How well do first-principles methods describe GdGa3(BO3)4 (R32)?

Highest zone-center phonon (calculated without LO-TO splitting). Calculations give 1328 cm⁻¹ with r2SCAN. Experiment gives 1343 cm⁻¹ (powder, IR absorption in KBr).